Computed values

Calculations on the (001) facet of monoclinic Mg$_{2}$La$_{8}$In (C2/m) (d$_{slab}$ = 15.2 Å) with r2SCAN+SOC yield a DOS within ~0.2 eV of E$_{F}$ of 1.109 states/eV per atom. Calculations on orthorhombic FeRu$_{3}$Al$_{12}$ (Amm2) with B1WC (remark: doubtful: it includes the strain energy of another functional's geometry) yield a ΔH$_{mix}$ relative to FeAl$_{3}$ (P42/mnm) and RuAl$_{3}$ (P42/mnm) of 3.993 meV per atom. Calculations on substitutional Ir on the Ta site (Ir$_\text{Ta}$) in wolframite-type ScTaO$_{4}$ (P2/c) (Ir doping level: 25%) with DFT-HSE06 yield a calculated maximum bandgap in the neighbourhood of the Fermi energy of 2.074 eV, a calculated highest occupied to lowest unoccupied eigenvalue gap of 1.403 eV and a total spin moment per cell of 2 μB. With DFT-HSE06, we obtain for a neutral Pd-on-Rh antisite in Y5Rh2Pd (Fmmm) (32-atom cell, from the pure elements) (remark: doubtful: it includes the strain energy of another functional's geometry) a formation energy E$_{f}$ of 0.16 eV. With DFT (LDA), we obtain for the (010) surface of GaAlS3 (Pnma) (7.1 Å film) a calculated direct band gap of 2.521 eV. With WC, we obtain for orthorhombic Ca$_{4}$BiTe$_{2}$Br (Cccm) a formation energy per atom of -1.51 eV per atom. With DFT-HSE06, we obtain for the (010) facet of monoclinic TlInF$_{3}$ (C2/m) (d$_{slab}$ = 4.4 Å) an electron affinity χ of 2.89 eV. With r2SCAN+D3(BJ), we obtain for a neutral Sc-site vacancy (V$_\text{Sc}$) (site 2 of 2) in rhombohedral Sc$_{2}$GeSe$_{4}$ (R3m) (relative to the pure elements, supercell of 28 atoms) a formation energy E$_{f}$ of 4.86 eV. Calculations on the (10-11) surface of RaAs2O6 (P-31m) (3.5 Å film) with DFT-PBEsol yield an E$_{vac}$ − E$_{VBM}$ of 6.64 eV. With DFT-HSE06, we obtain for a neutral Te-site vacancy (V$_\text{Te}$) (site 6 of 6) in trigonal Hg$_{5}$ZnTe$_{6}$ (P3m1) (48 atoms per supercell) a calculated maximum bandgap in the neighbourhood of the Fermi energy of 0.423 eV and a calculated highest occupied to lowest unoccupied eigenvalue gap of 0.423 eV. With v2-sregTM, we obtain for I substituting for S (3-fold site) in Bi3S4 (R-3m) (1 in 16) a DOS within ~0.4 eV of E$_{F}$ of 0.363 states/eV per atom. With rMS-RPBEl, we obtain for the (10-10) surface of Zr3RuRh2 (P-3m1) (15.9 Å film) a calculated bandgap of 0.00 eV. Calculations on Ti6Co5Cu (Immm) with DFT-r2SCAN yield an a of 4.246 Å, a unit-cell parameter b of 6.003 Å and a c-axis lattice parameter of 12.74 Å. With DFT-r2SCAN, we obtain for a neutral Ti-site vacancy (V$_\text{Ti}$) in cubic Ti$_{2}$MnFe (Fm$\bar{3}$m) (32 atoms per supercell) (remark: doubtful) a DOS within ~0.4 eV of E$_{F}$ of 0.677 states/eV per atom, a near-E$_{F}$ spin polarization of -14.29 %, a total spin moment per cell of 16.53 μB and a max. atomic spin moment m$_{s}$ of 3.209 μB. Calculations on substitutional Ge on the C site (Ge$_\text{C}$) in trigonal Ti$_{3}$SiCN (P$\bar{3}$m1) (1 of 8 replaced) with SevenNet-l3i5 (machine-learned potential) yield a substitutional energy of 2.83 eV. With DFT-r2SCAN, we obtain for tetragonal CaNiRuGe$_{2}$ (I$\bar{4}$m2) a DOS within ~0.4 eV of E$_{F}$ of 0.397 states/eV per atom. Calculations on a neutral Si-site vacancy (v$_\text{Si}$) (next to 2 Si, 2 Ti and 2 V) in monoclinic TiTa$_{2}$VSi$_{8}$ (C2) (relative to the pure elements, supercell of 36 atoms) with WC (remark: doubtful: it includes the strain energy of another functional's geometry) yield a formation energy E$_{f}$ of -0.43 eV. With DFT-r2SCAN, we obtain for substitutional P on the Bi site (P$_\text{Bi}$) (site 1 of 2) in monoclinic Sc$_{4}$AsSbBi$_{2}$ (P2/m) (1 of 8 replaced) a DOS within ~0.4 eV of E$_{F}$ of 0.188 states/eV per atom. With vdW-DF3-opt1, we obtain for a (11$\bar{2}$0) thin film of Rb$_{4}$BeP$_{2}$ (film thickness ~9 Å, plane indexed on the ordered lattice) an E$_{vac}$ − E$_{VBM}$ of 2.72 eV. With DFT-PBEsol, we obtain for a (11-20) film of BaLaAu4 (about 7 Å thick (on the ordered crystal's own axes), with Pt for the outermost Au) (remark: doubtful) a DOS within ~0.2 eV of E$_{F}$ of 0.531 states/eV per atom. With DFT-r2SCAN, we obtain for orthorhombic TiVMo$_{2}$Pd$_{2}$ (Imma) a DOS within ~0.4 eV of E$_{F}$ of 0.633 states/eV per atom and a ΔH$_{mix}$ relative to VMoPd (P4/nmm) and TiMoPd (P4/nmm) of -9.406 meV per atom. Calculations on rhombohedral Sc$_{4}$RuCu$_{2}$Ga (R$\bar{3}$m) with BEEF-vdW yield a DOS within ~0.2 eV of E$_{F}$ of 0.580 states/eV per atom. With rVV10, we obtain for substitutional Pb on the Al site (Pb$_\text{Al}$) in L12 TiAl$_{3}$ (1 of 24 replaced) a DOS within ~0.4 eV of E$_{F}$ of 0.586 states/eV per atom. Calculations on substitutional Ru on the Al site (Ru$_\text{Al}$) in 2H delafossite AgAlO$_{2}$ (1 of 8 replaced) with DFT-HSE06 yield a calculated maximum bandgap in the neighbourhood of the Fermi energy of 1.865 eV, a calculated highest occupied to lowest unoccupied eigenvalue gap of 1.865 eV, a total spin moment per cell of 1 μB and a max. atomic spin moment m$_{s}$ of 0.870 μB. In experiments on AgAlO2 (Pna21), the optical gap is 2.8 eV (give or take 0.1, at an unstated temperature, by diffuse reflectance, on a powder).